We ran r2SCAN on Ge1 La2 Ni2 Si1 Sn2 (space group Amm2) (1/1 superlattice) and found that its mean interatomic distance between germanium and its 4 nearest neighbouring atoms is 2.406 Å.
We ran PBEsol on Al2 In1 P1 Sb2 (space group Imm2) and found that its volume is 27.6 A^3/atom.
When MnCoFe2 (space group P4/mmm) (2 + 2 superlattice) is calculated with PBEsol, the ρ is 8.652 g/cm³, the average distance from each atom to its closest neighbor is 2.410 Å, the lattice parameter along the a axis is 2.782 Å, the c is 11.18 Å, the mean interatomic distance between cobalt and its 8 nearest neighbouring atoms is 2.419 Å and the mean interatomic distance between manganese and its 8 nearest neighbouring atoms is 2.408 Å.
When Hf1 Si1 Ta1 (space group Pnma) is calculated with AM05, the reflectivity at 589 nm is 51.82 %, the real part of the complex refractive index at 589 nm is 3.591, the extinction coefficient κ (λ = 589 nm) is 2.956, the real part of the complex refractive index at 193 nm is 1.968 and the extinction coefficient κ (λ = 193 nm) is 2.208.
When ScIr2Ge (space group I4/mmm) is calculated with PBEsol, the elastic constant C$_{33}$ is 317.9 GPa, the elastic constant C$_{44}$ is 85.92 GPa, the highest Γ-point phonon frequency of the simulation cell is 295.0 1/cm and the ν$_H$ is 0.338.
In the lab, SrCuO2 (Cmcm) shows a band gap of 1.42 eV (single crystal, 300 K, polarized absorption). When orthorhombic SrCuO$_2$ is calculated with HISS, the theoretical electronic band gap is 0.00 eV.
When Fe1 Ga2 Mn1 Ni4 (space group P4/mmm) is calculated with r2SCAN, the electronic DOS in a window of about ±0.4 eV centered on the Fermi energy is 0.487 states/eV per atom, the spin polarization around the Fermi energy is -31.53 % and the largest atomic spin magnetic moment is 3.734 μ_B.
When WRh2Cu (space group I4/mmm) is calculated with PET-OMat-S (machine-learned potential), the isotropic shear modulus μ (Hill approximation) is 107.3 GPa, the aggregate Young's modulus Y (VRH) is 281.6 GPa, the elastic constant C$_{11}$ is 324.6 GPa, the elastic constant C$_{12}$ is 195.5 GPa, the elastic constant C$_{13}$ is 208.1 GPa and the elastic constant C$_{33}$ is 380.3 GPa.
We ran HSE06 on C4 Cu2 K1 Rb1 (space group Pmmm) (2/2 superlattice) and found that its mean interatomic distance between rubidium and its 8 nearest neighbouring atoms is 3.328 Å.
We ran HSE06+BSE on LN-type zinc metatitanate and found that its electron–hole binding energy of the lowest direct excitonic state is 0.475 eV, its excitation energy of the lowest-lying bright excitonic state is 4.213 eV and its refractive index at λ = 589 nm from the Bethe–Salpeter equation is 2.440.
When ScGaInAlN4 (space group Pm) (1 + 1 superlattice) is calculated with DD-r2SCANH (remark: doubtful: the cells may differ in a second way, such as a distortion that only some of them made, so their differences needn't come from the stated change), the absorption edge at α = 10 μm⁻¹ is 4.372 eV.
When Ti2RhAu3 (space group P4mm) is calculated with rMS-RPBEl, the heat of formation is -0.61 eV atom⁻¹.
When Au1 Cu2 Fe2 Ni1 Pt2 (space group P$\bar{4}$m2) (2/2 superlattice) is calculated with PBEsol, the electronic DOS in a window of about ±0.4 eV centered on the Fermi energy is 0.671 states/eV per atom, the spin polarization around the Fermi energy is -56.42 % and the largest atomic spin magnetic moment is 3.069 μ_B.
We ran PBEsol on Mg1 Mn1 O8 W2 (space group P$\bar{1}$) (2/2 superlattice) (remark: not the ground state) and found that its heat of formation is -2.24 eV atom⁻¹.
We ran r2SCAN on Pt1 Si2 Zr1 (space group Cmcm) and found that its electronic DOS in a window of about ±0.4 eV centered on the Fermi energy is 0.226 states/eV per atom.
We ran PET-MAD-S 1.6 (machine-learned potential) on Cd1 Se2 Zn1 (space group R3m) (1/1 superlattice) and found that its isotropic shear modulus μ (Hill approximation) is 20.11 GPa, its aggregate Young's modulus Y (VRH) is 53.55 GPa, its ν$_H$ is 0.331, its longitudinal sound speed in the polycrystalline material is 3.833 km s⁻¹, its transverse acoustic velocity v$_T$ in polycrystalline form is 1.925 km s⁻¹ and its Debye temperature derived from elastic moduli is 217.8 K.
We ran HSE06 on TaRuGe (space group Pnma) and found that its theoretical electronic band gap is 0.00 eV.
We ran PBEsol on Al4 La1 Sc1 (space group F$\bar{4}$3m) (1/1 superlattice) and found that its K$_0$ is 78 GPa.
When SrLaCo (space group Cmcm) is calculated with r2SCAN, the theoretical electronic band gap is 0.00 eV.
We ran r2SCAN on Fe2CoPt (space group P-6m2) and found that its theoretical electronic band gap is 0.00 eV.
We ran HSE06 on Ga2 O8 P1 V1 (space group P$\bar{4}$) (1/1 superlattice) and found that its theoretical electronic band gap is 5.39 eV.
We ran r2SCAN on Mn1 Ta5 (space group Cmmm) and found that its heat of formation is 0.05 eV atom⁻¹.
We ran HSE06 on CrWMn2O8 (space group Amm2) (1 + 1 superlattice) and found that its largest atomic spin magnetic moment is 4.485 μ_B.
When Au1 Cd1 Sc2 (space group P4/mmm) is calculated with AM05, the theoretical electronic band gap is 0.00 eV.